Simulation summary

Li2Cr3O7 in P21/m was studied in PBE+U, where its calculated band gap on the k-point mesh, which may exceed the true gap (0 if below 0.1 eV) equals 0.53 eV. Within LDA, ordered SnS1.25Se0.75 in R3m is found to have a cell parameter a of 7.357 Å, a c-axis length of 18.19 Å, a mass density of 5.095 g/cm³, an average distance from each atom to its closest neighbor of 2.592 Å, a shortest S–neighbor distance in the first coordination shell of 2.559 Å and a longest S–X distance (X = first-shell neighbor) of 2.579 Å. 2H-ScCuO2 in P63/mmc (+1.2% biaxial strain in the (10-10) plane) was studied in PBEsol, where its calculated Eg equals 2.25 eV. Experimentally, unstrained ScCuO2 (phase not stated) has an optical gap of 3.3 eV. Au4Cu5Sn3 in P3m1 was studied in LDA (remark: doubtful: it includes the strain energy of another functional's geometry), where its E_f equals 0.04 eV per atom. Ga2AlP3 in P3m1 (uniaxial [1-100] strain of -2.4%) was studied in PET-OMat-S (machine-learned potential), where its E_strained − E_unstrained equals 4.831 meV atom⁻¹ and its tension-positive uniaxial stress equals -3.040 GPa. Within PBE, ordered AlP0.5As0.5 in P-4m2 (uniaxial [110] strain of -1%) is found to have an atomic volume of 22.1 A^3/atom. Nb2MoVO8 in Pm (uniaxial [100] strain of +1%) was studied in PBEsol, where its cell parameter a equals 4.844 Å, its b lattice parameter equals 2.865 Å, its c-axis length equals 9.534 Å, its mass density equals 5.783 g/cm³, its average distance from each atom to its closest neighbor equals 1.968 Å and its shortest Nb–neighbor distance in the first coordination shell equals 1.946 Å. Within PBEsol, CrFe4B2Si in I4/mcm (under an applied pressure of 5 GPa) is found to have a D(E) averaged from about 0.4 eV below to about 0.4 eV above EF of 0.972 states/eV per atom, a spin polarization near the Fermi level of -14.57 % and a highest spin magnetic moment among all atomic sites of 1.211 μ_B. MnZnSeTe in P3m1 was studied in PBE (remark: not the ground state), where its net magnetization equals 1.19 μ_B/atom. B2NP in P3m1 was studied in PBE, where its cell parameter a equals 2.898 Å, its c-axis length equals 4.873 Å, its mass density equals 3.120 g/cm³ and its average distance from each atom to its closest neighbor equals 1.700 Å. A nanosheet of gallium monotelluride was studied in HSE06@PBE, where its calculated lowest direct bandgap equals 2.027 eV. Within PET-OMAD-S (machine-learned potential), ZrSi5N8 in Pm is found to have an atomic volume of 11.5 A^3/atom. Within PBEsol, AuLi2AsS4 in P-42m is found to have an E_f of -0.50 eV per atom. A sheet of Mo3S4Te2 (+0.8% uniaxial strain along a shortest lattice vector) was studied in PBEsol (remark: doubtful), where its conduction band minimum below the vacuum level equals 3.45 eV. GaNbO4 in Cmmm (+1% biaxial strain in the (001) plane) was studied in PBE, where its longest O–X distance (X = first-shell neighbor) equals 2.129 Å and its strain perpendicular to the (001) plane equals -0.483 %. Within GFN1-xTB (tight binding), W2Mo2SSe7 in P3m1 (-0.8% biaxial strain in the (0001) plane) is found to have an atomic volume of 18.8 A^3/atom. titanium(IV) oxide in Pnma (under +2.25% shear between [100] and [001]) was studied in PBEsol, where its average distance from each atom to its closest neighbor equals 1.825 Å, its shortest O–neighbor distance in the first coordination shell equals 1.767 Å and its longest O–X distance (X = first-shell neighbor) equals 1.978 Å. Ti2MnRh in P4/mmm was studied in PET-OMat-S (machine-learned potential), where its atomic volume equals 14.0 A^3/atom. Within PBEsol, ZrVN2 in P-6m2 is found to have a D(E) averaged from about 0.2 eV below to about 0.2 eV above EF of 0.509 states/eV per atom. rutile WO2 in P42/mnm was studied in PW91, where its D(E) averaged from about 0.2 eV below to about 0.2 eV above EF equals 0.300 states/eV per atom. stannite-type copper zinc tin sulphide was studied in rev-vdW-DF2, where its E_f equals -0.56 eV per atom. In experiments on Cu2ZnSnS4 (I-4), the formation enthalpy is -467.6 kJ/mol. PdPt3Si4 in Amm2 (uniaxial [010] strain of +1%) was studied in PBEsol, where its longest Pd–X distance (X = first-shell neighbor) equals 2.547 Å and its mean lateral strain ε_lat equals -0.376 %. Within PBEsol, In10SbP3As6 in P1 (under +4.5% shear between [001] and [100]) is found to have an average distance from each atom to its closest neighbor of 2.593 Å, a shortest In–neighbor distance in the first coordination shell of 2.547 Å and a longest In–X distance (X = first-shell neighbor) of 2.791 Å. Within PBE0@PBE, AlGaPAs in C2 is found to have a calculated Eg of 2.50 eV. Within PBEsol, Cu2GaAl2 in P3m1 (under an applied pressure of 8 GPa) is found to have a calculated Eg of 0.00 eV. Within MACE-MPA-0+D3(BJ) (machine-learned potential), Pb2TiSnO6 in P4/mmm is found to have a VRH shear modulus G of 85.54 GPa, a Young's modulus E in the Hill approximation of 219.7 GPa, a C11 of 288.2 GPa, a C12 of 118.3 GPa, a C13 of 109.1 GPa and a C33 of 279.1 GPa. fluorite-type PtSn2 was studied in PBEsol, where its C44 equals 24.06 GPa. Within PBEsol, YSc2InN4 in Pmm2 ((001) biaxial strain, ε = +2%) is found to have a longest Y–X distance (X = first-shell neighbor) of 2.391 Å and a strain perpendicular to the (001) plane of -1.039 %. ordered Ge0.375Si0.625 in Pm (uniaxial [100] strain of -0.8%) was studied in PBE, where its longest Ge–X distance (X = first-shell neighbor) equals 2.487 Å and its mean lateral strain ε_lat equals 0.140 %. TiMoAl4 in P2/c was studied in r²SCAN, where its E_f equals -0.27 eV per atom. Ba2BiNbO6 in P4/mmm was studied in revPBE, where its calculated Eg equals 0.00 eV. When Ba2BiNbO6 (double perovskite, R-3) is measured, the band gap is 2.8 eV (film, 300 K, UV-vis-NIR absorption). Within PET-OMAD-S (machine-learned potential), InBPSb in R3m is found to have a C44 of 33.88 GPa, a Poisson's ratio νH in the Hill approximation of 0.258, an empirical-model Hv of 6.434 GPa, a vL (polycrystal) of 4.927 km/s, a transverse elastic wave velocity in the polycrystal of 2.812 km/s and a Debye temperature from elastic wave velocities of 334.9 K.